First-principles data

When Li₂In₅(100) surface in C2/m is calculated with DFT (r2SCAN), the work function φ is 3.72 eV.
We ran r2SCAN+U on MnReF₆ in R-3 and found that its formation enthalpy is -2.59 eV atom⁻¹.
When Hg(OH)F in P2₁2₁2₁ is calculated with AMSET without the carriers' screening of phonons (r2SCAN's bands fitted to HSE06's, with spin-orbit coupling), the relative contribution of polar optical phonons to hole scattering in the pure crystal at 600 K is 95 %, the p-type power factor anisotropy at 600 K (AMSET, best-axis peak over worst-axis value at the same doping) is 4.2, the AMSET best-axis power factor S²σ at optimal hole doping at 600 K is 4.0 μW/(cm K²), the hole conductivity σ_p from AMSET (10¹⁹ holes/cm³, 600 K) is 1 S/cm and the hole drift mobility μ computed using AMSET at a carrier density of 10¹⁹ cm⁻³ and 600 K is 1 cm² V⁻¹ s⁻¹.
We ran DFT (r2SCAN) on Li₃MgAu₂(0001) surface in P-3m1 and found that its work function φ is 2.74 eV.
When LiLa2Te3 in Immm is calculated with r2SCAN+rVV10, the average volume per atom is 32.4 Å^3/atom.
When KInCr2O8 in R-3 is calculated with DFT (r2SCAN), the formation enthalpy is -1.93 eV atom⁻¹.
When Sc4FeAl3 in Im-3m is calculated with DFT (r2SCAN), the B_0 is 78 GPa.
When ilmenite NiTiO₃ in R-3 is calculated with r2SCAN+U, the average volume per atom is 10.1 Å^3/atom. In experiments on NiTiO3 (R-3), the volume is 10.08 Å³/atom (diffraction).
When WO₃ in P2₁/c is calculated with r2SCAN+rVV10, the crystal density is 7.56 g/cm3, the energy above the lowest-energy combination of other phases is -68 meV per atom and the atomization energy per atom is 6.54 eV atom⁻¹. In the lab, WO3 (triclinic, P-1) shows a cohesive energy of 6.3084 eV per atom (0 K). In the lab, WO3 (α) shows a density of 7.29 g/cm³ (theoretical (fully dense) density).
When NbW₇ in P4/mmm is calculated with Ziman's formula (on r2SCAN's electron-phonon coupling, with PBEsol's spin-orbit correction), the (1/ρ)(dρ/dT) of the phonon-limited resistivity at room temperature in r2SCAN with any SOC correction is 0.372 % per K.
We ran DFT (r2SCAN) on Ti₂In₂N in P-3m1 and found that its theoretical VBM–CBM gap is 0.00 eV.
We ran DFT (r2SCAN) on orthorhombic SrNbO₃ and found that its smallest principal plasma frequency is 4.68 eV, its max. eigenvalue of the ω_p tensor is 4.76 eV, its plasma frequency along the a axis is 4.69 eV, its intraband plasma frequency for b-axis polarisation is 4.76 eV, its plasma frequency along the c axis is 4.68 eV and its v_F (rms) is 6.67 10⁵ m/s.
When Ti4MoSe4 in I4/m is calculated with DFT (r2SCAN), the rigidity modulus is 58 GPa and the E-modulus is 144 GPa.
We ran DFT (PBEsol) on Ag2ZnSnTe3Se in Cm (wavelength: 633, thickness: 10) (remark: only rough, in a semimetal) and found that its ω_p,mid/ω_p,max (principal values) is 0.66.
When the (001) surface of Cs2RbTe3 in C2/m is calculated with DFT (r2SCAN), the surface formation energy is 0.07 J/m2.
When CrB-type NbB in Cmcm is calculated with DFT (r2SCAN), the line resistivity at 8 nm linewidth and 300 K (square cross-section, r2SCAN with any spin-orbit coupling correction) is 23.8 μΩ cm, the electron transport relaxation time τ_tr at room temperature (Drude model, r2SCAN, incl. any SOC correction) is 21.1 fs, the phonon-limited resistivity at 77 K from the Ziman formula (r2SCAN, including any spin-orbit correction) is 0.62 μΩ cm, the plasma frequency (r2SCAN, with any SOC correction) is 4.90 eV, the (1/ρ)(dρ/dT) of the phonon-limited resistivity at room temperature in r2SCAN with any SOC correction is 0.455 % per K and the ρ_max/ρ_min over crystal directions is 1.53.
When K₂NiP₂ in Cmcm is calculated with hybrid DFT (HSE06), the theoretical direct band gap is 1.87 eV.
We ran r2SCAN+rVV10 on Ba₃Sr₃As₂N₂ in P6₃/mmc and found that its B_0 is 43 GPa.
We ran G0W0 from r2SCAN on Ge₂Se₃ in R-3m and found that its τ_e at 2 eV (G₀W₀) is 16.3 fs, its inelastic mean free path (IMFP) of 2 eV electrons from G₀W₀ is 7.2 nm, its inelastic mean free path (IMFP) of 5 eV electrons from G₀W₀ is 1.3 nm, its G0W0 hole lifetime at 2 eV is 6.6 fs and its inelastic scattering length of holes at 2 eV in the G0W0 approximation is 3.1 nm.
We ran r2SCAN+U on Sr₂CoWO₆ in C2/m and found that its total magnetic moment per atom is 0.00 Bohr magnetons per atom.
We ran r2SCAN, calibrated on Li₂FeInO₄ in I-4m2 and found that its ⁵⁷Fe Mössbauer isomer shift δ is 0.49 mm/s.
We ran Boltzmann equation in r2SCAN on Bi₃Mo₂AsO₁₂ in P1 and found that its off-diagonal fraction κ_OD/κ_L at room temperature (BTE, r2SCAN) is 23.65 %, its anisotropy factor κ_lat(max)/κ_lat(min) at room temperature from the BTE with the r2SCAN meta-GGA is 1.34, its lattice thermal conductivity along the least conductive direction at room temperature (BTE, r2SCAN) is 1.47 W/m·K, its r2SCAN Boltzmann-equation mean phonon linewidth relative to frequency at room temperature is 3.24 % and its average κ_L at room temperature (BTE, r2SCAN) is 1.72 W/m·K.
When Hf₃ZnN in Cmcm is calculated with DFT (r2SCAN), the total magnetic moment per atom is 0.00 Bohr magnetons per atom.
We ran r2SCAN+U on α-Fe₂O(PO₄) and found that its average volume per atom is 11.2 Å^3/atom. Experiment gives Fe2O(PO4) (I41/amd) a volume of 11.13 Å³/atom (17 K, diffraction).
When PbUO₄ in Pbcm is calculated with DFT (r2SCAN), the average volume per atom is 15.3 Å^3/atom.
When Cs2Mg2Te3 in C2/m (gap: HSE06, wavelength: 589, thickness: 500) is calculated with r2SCAN with spin-orbit coupling, by independent particles and with the shift to HSE06's gap, at 589 nm, the refractive index n at 589 nm with SOC (below the direct band gap) is 2.29 and the optical birefringence at λ = 589 nm (spin-orbit interaction included, provided ħω is below the direct bandgap) is 0.028.
We ran DFT (r2SCAN) on TiNb₄In(131) surface in Cmmm and found that its surface formation energy is 2.04 J/m2.
We ran DFT (r2SCAN) on TaNb₃ in Fm-3m and found that its crystal density is 10.58 g/cm3, its energy above the lowest-energy combination of other phases is 7 meV per atom, its atomization energy per atom is 6.81 eV atom⁻¹ and its density of states at the Fermi energy is 1.38 per eV per atom.
When zircon-type ZrSiO₄ is calculated with G0W0 with spin-orbit coupling, the theoretical VBM–CBM gap is 7.30 eV. When it is measured, the band gap is 6.5 eV (body-centred tetragonal, approximate).
We ran Boltzmann equation in r2SCAN, with Hg's mass set to 112.4 on MgHg₂CdTe₄ in I-42m (temperature: 300, grain: 20, mass of: Hg, mass: 112.4) and found that its wave-like tunneling fraction of the lattice thermal conductivity at room temperature from the Boltzmann transport equation in r2SCAN with the mass of one element altered is 8.91 %, its relative weight of four-phonon processes in the scattering of heat-conducting phonons at room temperature after changing the mass of one atomic species (r2SCAN Boltzmann transport) is 34.6 %, its phonon mean free path at 50% cumulative lattice thermal conductivity at room temperature (BTE, r2SCAN, one element's mass changed) is 31.1 nm, its κ_L along a at room temperature (BTE, r2SCAN, one element's mass modified) is 1.11 W/m·K, its b-axis lattice thermal conductivity at room temperature (BTE, r2SCAN) with the atomic mass of one element changed is 1.11 W/m·K and its lattice thermal conductivity along the c axis at room temperature (BTE, r2SCAN, one element's mass modified) is 0.97 W/m·K.
We ran DFT (r2SCAN) on Ba₂FeO₄(012) surface in P2₁/c and found that its surface formation energy is 0.69 J/m2.
When Dy₄GaS₂(012) surface in Cmcm is calculated with DFT (r2SCAN), the surface formation energy is 1.07 J/m2.